monoclinic Mo₃S₃Se₂Te (Cm); mTASK; calculated band-gap energy: 1.20 eV
Zn2Al (Cmmm); HISS; calculated band-gap energy: 0.00 eV
hexagonal Pt₃Rh (P6₃/mmc); r²SCAN+SOC; calculated band-gap energy: 0.00 eV
cubic MnIr₂Al (Fm-3m), keeping the MnCo₂Al lattice; HISS; calculated band-gap energy: 0.00 eV
WMo2 (P4/mmm); rMS-RPBEl; calculated band-gap energy: 0.00 eV
ScLiSSe (R3m); DD-r²SCANH; calculated band-gap energy: 2.78 eV
SrSc2O4 (Fd-3m), on the lattice of CaSc2O4; v2-sregTM; calculated band-gap energy: 3.76 eV
delta-GaSe (P63mc); GAM; calculated band-gap energy: 1.11 eV; vs experiment: GaSe (P63mc): band gap = 2.3 eV (film, 3 layers, 77 K, scanning tunnelling spectroscopy)
orthorhombic Sc₃AuGa₂AlGe₂ (Amm2); r²SCAN+SOC; calculated band-gap energy: 0.00 eV
L21 TiFe₂Sn; HISS; calculated band-gap energy: 2.17 eV
tetragonal MgHgC₄N₄S₄ (I-4); HSE06; calculated band-gap energy: 3.64 eV
monoclinic Sn₂TiSe₄Te₂ (C2/m), P = 6 GPa; HISS; calculated band-gap energy: 0.00 eV
α-tungsten hexachloride; HSE06+D3; calculated band-gap energy: 2.78 eV
rhombohedral Ca₂AsPS₆ (R3); HSE12; calculated band-gap energy: 3.78 eV
AgF2H (P63/mmc), +3% shear strain between [1-100] and [0001]; LDA; calculated band-gap energy: 1.28 eV
hexagonal Hf₂N₂Se (P6₃/mmc); DSH; calculated band-gap energy: 1.63 eV